Calculated properties

PET-MAD-S 1.6 (machine-learned potential) run on AgIn2 (R3m, no. 160), under 2 GPa pressure finished: volume = 22 Å³ per atom; vs lab value: AgIn2 (I4/mcm) at ambient pressure: volume 22.17 Å³/atom (diffraction)
DFT-PBEsol run on NbTi2VSi4 (Pmm2) finished: volume = 14 Å³ per atom
rVV10 run on PbSc2TiO6 (R32, no. 155), under 9 GPa pressure finished: volume = 12 Å³ per atom
DFT-r2SCAN run on Pb3SnO (Pm-3m, no. 221) finished: volume = 26 Å³ per atom
DFT-PBE run on Hf2ZrTiO8 (P2, no. 3) finished: volume = 14 Å³ per atom
DFT-PBEsol run on Ag2Se (P212121, no. 19), ε_biax = -1.5% in the (001) plane finished: volume = 19 Å³ per atom; vs lab value: unstrained Ag2Se (P212121): volume 19.80 Å³/atom (diffraction)
PET-OMAD-S (machine-learned potential) run on Cd3HgSTe3 (Pm, no. 6), ε_biax = +0.5% in the (100) plane finished: volume = 32 Å³ per atom
PET-MAD-S 1.6 (machine-learned potential) run on HgSiN2 (P3m1, no. 156), under 5 GPa pressure finished: volume = 12 Å³ per atom
DFT-PBEsol run on layered perovskite Sr2MoO4 (I4/mmm, no. 139), ε_biax = -1.5% in the (001) plane finished: volume = 14 Å³ per atom
DFT-PBE run on Sc2GeSiO7 (Cm, no. 8), under 8 GPa pressure finished: volume = 12 Å³ per atom
DFT-r2SCAN run on Sc3AlN4 (Pm-3m, no. 221) finished: volume = 11 Å³ per atom
SevenNet-0 (machine-learned potential) run on hcp In finished: volume = 28 Å³ per atom; vs lab value: In (I4/mmm): volume 26.02 Å³/atom (diffraction)
DFT-PBEsol run on Sn2PO4Cl (Ama2, no. 40), ε_biax = +0.8% in the (001) plane finished: volume = 17 Å³ per atom; vs lab value: unstrained Sn2PO4Cl (Ama2): volume 17.37 Å³/atom (diffraction)
SevenNet-l3i5 (machine-learned potential) run on CoPt3Ni2 (C2/m, no. 12), ε_biax = +1.5% in the (001) plane finished: volume = 14 Å³ per atom
PET-OMat-S (machine-learned potential) run on Hf2Ta3C5 (R-3m, no. 166), uniaxial strain ∥ [1-100]: -1% finished: volume = 12 Å³ per atom
PET-OMAD-S+D3(BJ) (machine-learned potential) run on AlB3N4 (Pmm2, no. 25) finished: volume = 10 Å³ per atom
PET-OMat-S+D3(BJ) (machine-learned potential) run on Ga3AlAs4 (Fmm2) finished: volume = 23 Å³ per atom
DFT-PBEsol run on B2 NiMn (Pm-3m, no. 221) finished: volume = 12 Å³ per atom; vs lab value: volume 13.23 Å³/atom (diffraction)
RPBE run on Ta3NiSi4 (Pm, no. 6), ε_biax = -3% in the (001) plane finished: volume = 15 Å³ per atom
DFT-r2SCAN run on cubic perovskite BaTiO3 finished: volume = 13 Å³ per atom; vs lab value: volume 12.86 Å³/atom (diffraction)
DFT-PBE run on Ca2Mn6P5 (I4/mmm, no. 139) finished: volume = 15 Å³ per atom
rigid-ion Morse (force field) run on NiTiO3 (R3c, no. 161), ε_biax = -2% in the (0001) plane finished: volume = 10 Å³ per atom; vs lab value: unstrained NiTiO3 (R-3): volume 10.11 Å³/atom (diffraction)
DFT-PBEsol run on ferroelectric NaNO2 finished: volume = 13 Å³ per atom; vs lab value: volume 13.92 Å³/atom (diffraction)
DFT-PBEsol run on RbNaCO3 (P3m1, no. 156), uniaxial strain ∥ [0001]: -1% finished: volume = 16 Å³ per atom